| Crystal | Symmetry | System | measured | Theory | Remark | Formation energy [eV per atom] |
|---|---|---|---|---|---|---|
| Al2TeSe | R3m | - | - | DFT-LDA | - | -0.51 |
| ordered Mg$_{0.5}$Zn$_{0.5}$O | R3m | - | - | DFT (PBE) | - | -2.04 |
| CuCd2Zn3O6 | P3m1 | - | - | DFT (PBE) | - | -1.07 |
| ZrAl$_{2}$ | Fddd | - | ZrAl2 (P63/mmc): formation enthalpy = -162 kJ/mol (Knudsen effusion) | PET-OMAD-S (machine-learned potential) | - | -0.28 |
| ScB$_{2}$N$_{3}$ | P$\bar{6}$m2 | - | - | DFT-LDA | doubtful: it includes the strain energy of another functional's geometry | -0.04 |
| Ti2ZrMoSi4 | Pmm2 | - | - | DFT (PBE) | - | -0.40 |
| Cd$_{3}$Zn$_{3}$STe$_{5}$ | P3m1 | - | - | DFT (PBEsol) | - | -0.39 |
| Tl$_{2}$FeNiO$_{4}$ | C2/c | - | - | PBE+U | - | -0.96 |
| NbN | Fm-3m | - | NbN (phase not stated): formation enthalpy = -56.2 kcal/mol (298 K) | DFT (PBE) | - | -0.99 |
| Ti4Y2O9 | R3 | - | - | r2SCAN meta-GGA | doubtful: it includes the strain energy of another functional's geometry | -3.24 |
| ordered HfS$_{0.5}$SeTe$_{0.5}$ | P3m1 | P3m1 order with 30% unlike pairs | - | PET-OMAD-S (machine-learned potential) | doubtful: it includes the strain energy of another functional's geometry | -1.26 |
| Ni2SiAs | Pmn21 | - | - | MACE-MPA-0 (machine-learned potential) | - | -0.37 |